RPBE predicts that SnSi7Ge8 (F-43m) has a calculated E_gap of 0.47 eV.
WC gives an ultrathin sheet of Sn2Ge2S5Se3 a calculated E_gap of 0.35 eV.
PBEsol predicts that MoW2Sn6 intermetallic (C222) has a calculated E_gap of 0.00 eV.
r²SCAN gives a (0001)-oriented surface of HfNi3 intermetallic (P63/mmc) (film 10.7 angstroms in thickness) a calculated E_gap of 0.00 eV.
Experiment gives bulk LiTaO3 (R3c) a band gap of 4.8 eV (powder, UV-vis diffuse reflectance). HSE06@PBE predicts that a (11-20)-oriented surface of ilmenite-type lithium tantalate (film 7.9 angstroms in thickness) has a calculated E_gap of 5.93 eV.
PBE gives a (100)-oriented surface of BaCuSbF (P4/nmm) (film 4.5 angstroms in thickness) a calculated E_gap of 0.00 eV.
LDA predicts that AuHO2 (Pmn21) has a calculated E_gap of 0.99 eV.
HSE06@PBE predicts that the yttrium tantalum niobium oxide Y2TaNbO8 (P2) has a calculated E_gap of 5.60 eV.
Experiment gives bulk In (phase not stated) a band gap of 0 eV (a metal, no gap). WC gives a (0001)-oriented surface of indium (P63/mmc) (film 8.1 angstroms in thickness) a calculated E_gap of 0.00 eV.
Experimentally, bulk ZnP2 (P41212) has a band gap of 2.21 eV (optical spectra). HSE06@PBE predicts that a (001)-oriented surface of tetragonal zinc diphosphide (film 18.4 angstroms in thickness) has a calculated E_gap of 2.13 eV.
HSE06@PBE predicts that a (010)-oriented film of indium aluminum phosphide InAl2P3 (parent-cubic {110} orientation, thickness of about 12 Å, with replacement of the outermost phosphorus by arsenic) has a calculated E_gap of 1.67 eV.
As measured, GaP0.5As0.5 (alloy, F-43m) has a band gap of 2.05 eV. HSE06@PBE gives CuAu-ordered Ga2AsP a calculated E_gap of 1.84 eV.
HSE06 predicts that HfZrTi2O8 (Pmmm) has a calculated E_gap of 3.30 eV.
When WSi2 (hexagonal, P6222) is measured, the band gap is 0.4 eV (film, thermal gap from intrinsic region above 800 K, metastable phase, sheet resistivity vs temperature). PBEsol gives hexagonal WSi2 (P6422) a calculated E_gap of 0.00 eV.
LDA predicts that an ultrathin sheet of magnesium cadmium iodide MgCdI4 (C2/m) (1L) has a calculated E_gap of 2.23 eV.
r²SCAN predicts that CoCu intermetallic (P2/m) has a calculated E_gap of 0.00 eV.